Calculated properties

GdCo3B (Pm-3m)
functional: r2SCAN
formation energy: -0.12 eV per atom

NiRhHg4 (P4/mmm)
functional: r2SCAN
shear modulus: 37 GPa
Young's modulus: 98 GPa

scheelite-type AgReO4
functional: HSE06
calculated least direct gap: 4.25 eV
calculated band gap with spin-orbit coupling: 4.12 eV
density: 6.65 g/cm³
energy above competing phases: -146 meV/atom
measured: density 7.05 g/cm³ (298 K)

melilite Sr2CoGe2O7
functional: r2SCAN
largest atomic moment: 2.44 μB
magnetisation: 0.00 T
lead of parallel spins over the best other order: -5 meV per magnetic atom
measured: ordered moment 2.81 μB (for Co, 2.5 K, neutron powder diffraction), saturation moment per atom 0.285 μB (in a saturating field, in the basal plane, 1.4 K, pulsed-field magnetization)

RbSnF3 (P63mc)
functional: PBEsol
density: 3.08 g/cm³

NaAlSiS4 (I-4)
functional: PBE
formation energy: -0.98 eV per atom

O3-NaRhO2
functional: r2SCAN
net magnetic moment: 0.00 μB per atom

Mn2Ir (Cmmm)
functional: r2SCAN
largest atomic moment: 3.68 μB
magnetisation: 0.00 T
size of the spin polarisation at Fermi level: 0.0 %
lead of parallel spins over the best other order: -301 meV per magnetic atom

CaAl2O4 (Fd-3m)
functional: r2SCAN
density: 3.49 g/cm³
energy above competing phases: 147 meV/atom
cohesive energy: 6.13 eV/atom
measured: CaAl2O4 (P21/c): density 2.98 g/cm³ (printed as relative density)

CeMn2Co3P3 (Cmcm)
functional: PBE
volume: 13.1 Å³ per atom

BeBCN3 (P21)
functional: r2SCAN
density: 2.60 g/cm³
cohesive energy: 6.15 eV/atom

CsMoF4 (P-62m)
functional: r2SCAN
formation energy: -2.79 eV per atom

U2N2S (P-3m1)
functional: r2SCAN
largest atomic moment: 1.51 μB
magnetisation: 0.00 T
size of the spin polarisation at Fermi level: 0.0 %
lead of parallel spins over the best other order: -10 meV per magnetic atom
measured: ordered moment 1.4 μB (for U, at 4 K, by neutron diffraction)

NiS3 (P4/nmm)
functional: PBE
net magnetic moment: 0.00 μB per atom

Sr3La2Al2O9 (I4/mmm)
functional: r2SCAN
formation energy: -3.37 eV per atom

Cs2MnCl5 (Pnma)
functional: r²SCAN+U
calculated band gap: 0.95 eV